Simulation summary

SevenNet-0+D3(BJ) (machine-learned potential) run on H2AsPZrO6 (P3) finished: E_f = -1.8 eV/atom
r2SCAN run on NiZn8 (I4/mmm) finished: density ρ = 8.051 g/cc, mean nearest-neighbour distance = 2.620 Å, unit-cell edge length a = 8.023 Å, c-axis lattice parameter = 3.728 Å, average nearest-neighbor distance at the 12-coordinate Zn site = 2.666 Å
LDA run on Cd2MgS2Te (Imm2) finished: lowest optical phonon frequency at Γ (imaginary shown as negative) = 45.76 1/cm
r2SCAN run on RuCuAl4 (R-3m) finished: density ρ = 4.630 g/cc, mean nearest-neighbour distance = 2.501 Å, unit-cell edge length a = 4.083 Å, c-axis lattice parameter = 20.31 Å, average nearest-neighbor distance at the 8-coordinate Ru site = 2.508 Å
vdW-DF3-opt2 run on TiPd2Cu (I4/mmm) finished: V/N = 14 Å^3/atom
r2SCAN run on NiGa2Se4 (I-42m) finished: maximum local spin moment = 1.279 μ_B
LDA (VWN)+SOC run on BaMg4Ge2Si (P4/mmm) finished: density of electronic states g(E) within roughly 0.2 eV on either side of the Fermi level = 0.194 states/eV per atom
PBEsol+U run on Zn3PI3 (Pm) finished: directional harmonic mean hole mass ⟨1/mh*⟩⁻¹ = 0.643 mₑ
PBEsol run on MgGa2O3Se (P1) (remark: doubtful) finished: directional harmonic mean hole mass ⟨1/mh*⟩⁻¹ = 1.874 mₑ
PBEsol run on RuNi (P-3m1) finished: product of resistivity and electron mean free path in the ab plane = 5.758 10⁻¹⁶ Ω m², ρ0λ along c = 5.159 10⁻¹⁶ Ω m²
PET-OMat-S (machine-learned potential) run on PbSi6C (P3m1) finished: elastic constant C44 = 2.96 GPa, Hill-averaged Poisson ratio = 0.385
r2SCAN run on Sn2GeSi2 (R-3m), -0.8% biaxial strain in the (0001) plane finished: lowest optical phonon frequency at Γ (imaginary shown as negative) = 33.64 1/cm
optB88-vdW run on Hf2ZnIn (P4/mmm) finished: E_f = -0.2 eV/atom
PET-MAD-S 1.6 (machine-learned potential) run on Sc3As2S (Immm), -1% biaxial strain in the (100) plane finished: V/N = 19 Å^3/atom
BEEF-vdW run on rhombohedral LaFeO3, +2.4% biaxial strain in the (0001) plane finished: density of electronic states g(E) within roughly 0.2 eV on either side of the Fermi level = 0.525 states/eV per atom, electron spin polarization in an energy window around EF = -49.38 %, maximum local spin moment = 3.348 μ_B, total energy per atom referenced to zero strain = 8.225 meV atom⁻¹, average in-plane stress (tensile positive) = 5.275 GPa; vs measured: unstrained LaFeO3 (Pnma): ordered moment = 4.4 μB (for Fe, 110 K, neutron powder diffraction)
HSE06 run on Pb7Sn3 (C2/m), +2% biaxial strain in the (001) plane (remark: doubtful) finished: total energy per atom referenced to zero strain = 6.071 meV atom⁻¹
HSE06 run on Cd3Be2SSe4 (R3m) finished: calculated smallest direct gap = 1.901 eV, directional harmonic mean hole mass ⟨1/mh*⟩⁻¹ = 0.438 mₑ
HSE06 run on Ti5Cr (Cmmm) finished: E_f = 0.2 eV/atom
SCAN run on SrAs2 (P2_1/m) finished: density of electronic states g(E) within roughly 0.2 eV on either side of the Fermi level = 0.078 states/eV per atom
PBEsol run on wolframite-type MgWO4, +0.8% biaxial strain in the (001) plane finished: lowest optical phonon frequency at Γ (imaginary shown as negative) = 95.00 1/cm, relative permittivity εr (electronic contribution, averaged over directions) = 4.387, n_avg (long-wavelength limit, mean over directions) = 2.094; vs measured: unstrained MgWO4 (P2/c): refractive index = 2.016 (at 1064 nm, middle principal value, prisms)
r2SCAN run on YCoAl5 (P4/mmm), +3% uniaxial strain along [100], other dimensions held finished: mean nearest-neighbour distance = 2.620 Å, distance from aluminum to the closest atom in its first coordination shell = 2.451 Å, maximum distance from Al to its first-shell neighbors = 3.032 Å
PBEsol run on LiLaTe2 (R-3m) finished: conduction-band effective mass = 0.39 mₑ
HSE06 run on LaCu2P2 (I4/mmm) finished: density of electronic states g(E) within roughly 0.2 eV on either side of the Fermi level = 0.276 states/eV per atom
AM05 run on Tl2BaPtO4 (I-4m2) finished: density of electronic states g(E) within roughly 0.2 eV on either side of the Fermi level = 1.183 states/eV per atom